First-principles data

HSEsol run on Cu2InAlO4 in P-3m1 finished: theoretical minimum direct band gap = 3.280 eV
r2SCAN meta-GGA run on YSc2AlN4 in I4/mmm finished: ΔH_f = -1.76 eV per atom
PET-OMat-S (machine-learned potential) run on lutetium iron cobalt carbide (Lu2FeCoC2) in Pmmm, No. 47 (remark: without LO-TO splitting) finished: ω_max(Γ) = 855 cm-1
rigid-ion Morse (force field) run on MgCr2O4 in I41/amd, +3% biaxial strain in the (001) plane (remark: doubtful) finished: E_strain = 11.96 meV per atom, mean in-plane stress (negative in compression) = 5.856 GPa
PBE+U run on lithium tin nickel oxide (Li5Sn2Ni5O12) in C2, No. 5 finished: ΔH_f = -1.77 eV per atom
DFT (PBEsol) run on Fe3Ni3C2 in C2, -1.5% uniaxial strain along [001] finished: theoretical energy gap = 0.00 eV
DFT (PBE) run on silver zinc fluoride (AgZnF3) in Cmcm, No. 63, P = 16 GPa finished: lattice parameter along the a axis = 2.972 angstrom, length of lattice vector b = 9.838 angstrom, lattice constant c = 7.660 angstrom, calculated density = 6.827 g/cm3, mean nearest-neighbour distance = 2.092 angstrom, ⟨d⟩ from the Ag site to its 6 NNs = 2.470 angstrom
DFT (PBEsol) run on barium lead tin oxide (BaPbSn2O6) in Pmm2, No. 25 finished: lowest zone-centre optic mode frequency (negative when imaginary) = 36.94 cm-1
rev-vdW-DF2 run on GeBiSb3Te7 in P3m1, No. 156 finished: average volume per atom = 32.1 Å³/atom
SevenNet-l3i5 (machine-learned potential) run on PbSi2CGe2 in Imm2 (remark: without LO-TO splitting) finished: ω_max(Γ) = 866 cm-1
DFT (PBE) run on Sn5Ge3C2 in Cm finished: ⟨d⟩ from the C site to its 4 NNs = 2.254 angstrom
MACE-MPA-0 (machine-learned potential) run on yttrium magnesium zinc sulfide (Y4MgZnS8) in F-43m, No. 216, +1.5% [111] uniaxial strain, lateral dimensions fixed finished: E_strain = 1.673 meV per atom, σ (uniaxial, tension positive) = 1.455 GPa
DFT (PBE) run on KNbO2S in P4mm, No. 99, +4.5% biaxial (001) strain at constant perpendicular cell length (remark: without LO-TO splitting) finished: ω_max(Γ) = 458 cm-1
HSE06 hybrid DFT run on GeSi2O6 in C2, No. 5, +2.4% strain applied along the [100] axis finished: theoretical energy gap = 6.44 eV
optB88-vdW run on zirconium titanium vanadium silicide (ZrTiV2Si4) in Pmmm, No. 47 finished: theoretical energy gap = 0.00 eV
LAK run on lead calcium hafnium oxide (PbCaHf2O6) in P4/mmm, No. 123, P = 3 GPa finished: theoretical minimum direct band gap = 4.130 eV
GFN1-xTB (tight binding) run on GeSi2N4 in R3m, No. 160, under biaxial strain of +3.6% in the (11-20) plane finished: average volume per atom = 10.0 Å³/atom
PET-OMat-S (machine-learned potential) run on zirconium tantalum carbide (ZrTa3C4) in C2/m, No. 12, under biaxial strain of +1% in the (001) plane finished: average volume per atom = 11.8 Å³/atom
DFT (PBEsol) run on Fe2CoPdB2 in Cm finished: ⟨d⟩ from the Pd site to its 15 NNs = 2.539 angstrom
HSE06 hybrid DFT run on potassium titanium tungsten oxide (K2TiWO6) in R3m, No. 160 finished: theoretical minimum direct band gap = 3.372 eV
PW91 run on indium gallium phosphide (In3GaP4) in Pmmm, No. 47, P = 3 GPa finished: average volume per atom = 20.4 Å³/atom
DFT (PBEsol) run on Li4CuAsF3 in P6/mmm, No. 191, +1.2% shear deformation between [0001] and [11-20] finished: D(E) averaged from about 0.2 eV below to about 0.2 eV above E_F = 0.446 states/eV per atom, E_strain = 0.013 meV per atom, shearing stress = 0.036 GPa
r2SCAN meta-GGA run on CaCl2-type CaBr2 in Pnnm, No. 58, under biaxial strain of +2.4% in the (100) plane finished: average volume per atom = 33.7 Å³/atom [experiment: unstrained CaBr2 (Pnnm): volume 32.74 Å³/atom (diffraction)]
rSCAN run on Ru3Co4Ni intermetallic in Amm2, No. 38, in the Fe3Co4Ni lattice finished: magnetization M = 0.87 μB per atom
r2SCAN meta-GGA run on GaAlNP in P3m1, No. 156 (remark: without LO-TO splitting) finished: ω_max(Γ) = 675 cm-1
rev-vdW-DF2 run on TaMoS2Te2 in P3m1, No. 156 finished: average volume per atom = 22.1 Å³/atom
DFT (PBE) run on Pt2STe, sheet finished: lowest zone-centre optic mode frequency (negative when imaginary) = 94.38 cm-1
HSE06@PBE run on tungsten molybdenum oxide (WMoO6) in P21, No. 4, -1.5% strain applied along the [010] axis finished: theoretical minimum direct band gap = 3.165 eV
DFT (PBEsol) run on W3S5Se, sheet (remark: doubtful) finished: conduction band minimum below the vacuum level = 3.58 eV
GLLB-SC run on PbFCl in F-43m, No. 216 finished: theoretical minimum direct band gap = 6.412 eV [experiment: PbFCl (P4/nmm): band gap 5.2 eV (single crystal, reflection spectroscopy)]
MACE-MPA-0 (machine-learned potential) run on manganese chromium oxide (Mn3Cr3O8) in R-3m, No. 166 (remark: not the ground state) finished: average volume per atom = 11.5 Å³/atom
r2SCAN meta-GGA run on HfTiO4 in P-4m2 (remark: doubtful: it includes the strain energy of another functional's geometry) finished: ΔH_f = -3.50 eV per atom [experiment: HfTiO4 (orthorhombic alpha-PbO2 type, disordered, Pbcn): formation enthalpy -2034 kJ/mol (powder, 298 K, oxide-melt solution calorimetry with tabulated oxide enthalpies)]